{"compound": "α-elemental gallium", "system": "neutral Ga self-interstitial, 32-atom supercell", "method": "MS2", "D(E) averaged from about 0.4 eV below to about 0.4 eV above E_F [states/eV per atom]": 0.295}
{"compound": "Ta₄VC₅", "space_group": "R3̄m, No. 166", "method": "optB88-vdW", "D(E) averaged from about 0.4 eV below to about 0.4 eV above E_F [states/eV per atom]": 0.388}
{"compound": "C14 SrMg₂", "method": "PBEsol", "D(E) averaged from about 0.4 eV below to about 0.4 eV above E_F [states/eV per atom]": 0.725}
{"compound": "Sc₂SeTe₂", "space_group": "P6̄m2, No. 187", "system": "neutral Sc self-interstitial, 35-atom supercell", "method": "PBE", "remark": "doubtful", "D(E) averaged from about 0.4 eV below to about 0.4 eV above E_F [states/eV per atom]": 0.411}
{"compound": "AuCuSn₂", "space_group": "P3̄m1, No. 164", "method": "LDA", "D(E) averaged from about 0.4 eV below to about 0.4 eV above E_F [states/eV per atom]": 0.346}
{"compound": "Si₄Ge₃C", "space_group": "R3m, No. 160", "system": "Co incorporated on the Si sublattice (site 2 of 2), doped at 1 in 16, biaxially strained by +3% in the (111) plane", "method": "PBE", "D(E) averaged from about 0.4 eV below to about 0.4 eV above E_F [states/eV per atom]": 0.190}
{"compound": "TiIrO₄", "space_group": "Cmmm, No. 65", "method": "PBEsol+U", "D(E) averaged from about 0.4 eV below to about 0.4 eV above E_F [states/eV per atom]": 0.363}
{"compound": "HfMoC2", "space_group": "P-3m1", "system": "Na substituting for Hf, 1 in 9", "method": "PBE", "D(E) averaged from about 0.4 eV below to about 0.4 eV above E_F [states/eV per atom]": 0.389}
{"compound": "(100) IrPtSi₂ surface", "space_group": "Pmn2₁, No. 31", "system": "d_slab = 3.5 Å", "method": "PBE", "D(E) averaged from about 0.4 eV below to about 0.4 eV above E_F [states/eV per atom]": 0.601}
{"compound": "Hf₂TaNbN₄", "space_group": "P6̄m2, No. 187", "system": "Na incorporated on the Hf sublattice, 1 out of 8", "method": "r²SCAN", "D(E) averaged from about 0.4 eV below to about 0.4 eV above E_F [states/eV per atom]": 0.282}
{"compound": "MoN", "space_group": "P63/mmc", "system": "S substituting for N, 1 in 16", "method": "PBEsol", "D(E) averaged from about 0.4 eV below to about 0.4 eV above E_F [states/eV per atom]": 0.448}
{"compound": "Si₅C", "space_group": "I4̄m2, No. 119", "system": "Co incorporated on the Si sublattice (site 2 of 3), 1 out of 45", "method": "r²SCAN", "remark": "doubtful: this method may have relaxed the cell to another structure than the given one", "D(E) averaged from about 0.4 eV below to about 0.4 eV above E_F [states/eV per atom]": 0.149}
{"compound": "C15 HfFe₂", "space_group": "Fd3̄m, No. 227", "method": "PBE", "D(E) averaged from about 0.4 eV below to about 0.4 eV above E_F [states/eV per atom]": 0.791, "spin polarisation of the electronic states near the Fermi level [%]": -6.17, "max. atomic spin moment m_s [μB]": 1.902}
{"compound": "rocksalt zirconium(III) nitride", "space_group": "Fm3̄m, No. 225", "system": "S incorporated on the N sublattice, 1 out of 16", "method": "SCAN", "D(E) averaged from about 0.4 eV below to about 0.4 eV above E_F [states/eV per atom]": 0.320}
{"compound": "SnSi5C4Ge2", "space_group": "P3m1", "system": "neutral Si-on-Ge antisite (3-fold site), 36-atom cell", "method": "PBE", "D(E) averaged from about 0.4 eV below to about 0.4 eV above E_F [states/eV per atom]": 0.161}
{"compound": "delta-tungsten mononitride", "method": "PBEsol", "D(E) averaged from about 0.4 eV below to about 0.4 eV above E_F [states/eV per atom]": 0.503}
{"compound": "Pt₅Ni₃Ge₂Si₆", "space_group": "Pm, No. 6", "system": "neutral Si vacancy (site 6 of 6), 32-atom supercell", "method": "r²SCAN", "D(E) averaged from about 0.4 eV below to about 0.4 eV above E_F [states/eV per atom]": 0.251}
{"compound": "BaFe2Se3", "space_group": "Pnma", "method": "r²SCAN", "remark": "not the ground state", "D(E) averaged from about 0.4 eV below to about 0.4 eV above E_F [states/eV per atom]": 0.383, "spin polarisation of the electronic states near the Fermi level [%]": 18.58, "max. atomic spin moment m_s [μB]": 2.996, "experiment": "ordered moment 2.8 μB (orthorhombic Pnma, powder, for Fe, neutron scattering)"}
{"compound": "Hf₅CN₄", "space_group": "R3̄m, No. 166", "system": "neutral N vacancy (site 2 of 2), 30-atom supercell", "method": "PBE", "D(E) averaged from about 0.4 eV below to about 0.4 eV above E_F [states/eV per atom]": 0.286}
{"compound": "C15 HfV₂", "system": "Ti incorporated on the vanadium sublattice, 1 out of 16", "method": "PW91", "remark": "doubtful", "D(E) averaged from about 0.4 eV below to about 0.4 eV above E_F [states/eV per atom]": 1.912}
{"compound": "CdSnP₂ (cadmium tin diphosphide)", "space_group": "R3m, No. 160", "method": "PBEsol", "D(E) averaged from about 0.4 eV below to about 0.4 eV above E_F [states/eV per atom]": 0.163}
{"compound": "W₂CuAl₅", "space_group": "P4/mmm, No. 123", "system": "neutral interstitial H atom, 32-atom supercell", "method": "PBE", "D(E) averaged from about 0.4 eV below to about 0.4 eV above E_F [states/eV per atom]": 0.190}
{"compound": "TiMoS₄", "space_group": "P6̄m2, No. 187", "system": "Fe incorporated on the Mo sublattice, 1 out of 4", "method": "rev-vdW-DF2", "remark": "doubtful", "D(E) averaged from about 0.4 eV below to about 0.4 eV above E_F [states/eV per atom]": 0.361, "spin polarisation of the electronic states near the Fermi level [%]": 14.57}
{"compound": "In₄Te₃ (tetraindium tritelluride)", "space_group": "R3̄m, No. 166", "system": "Cl incorporated on the Te sublattice (site 2 of 2), 8.33% Cl doping", "method": "PBEsol", "D(E) averaged from about 0.4 eV below to about 0.4 eV above E_F [states/eV per atom]": 0.414}